PET-OMAD-S (machine-learned potential) run on LaPtCu₄ [P6̄m2] finished: cell volume per atom = 15.9 Å^3/atom
HSE06 hybrid DFT run on BeHg₄Se₅ [I4̄] finished: cell volume per atom = 26.3 Å^3/atom
HSE06 hybrid DFT run on InPO4 [Cmmm] finished: cell volume per atom = 9.9 Å^3/atom [experiment: InPO4 (Cmcm): volume 11.75 Å³/atom (diffraction)]
Vashishta (force field) run on wurtzite InP [P63mc], -1.6% uniaxial strain along [11-20] finished: cell volume per atom = 25.7 Å^3/atom [experiment: unstrained InP (F-43m): volume 25.03 Å³/atom (diffraction)]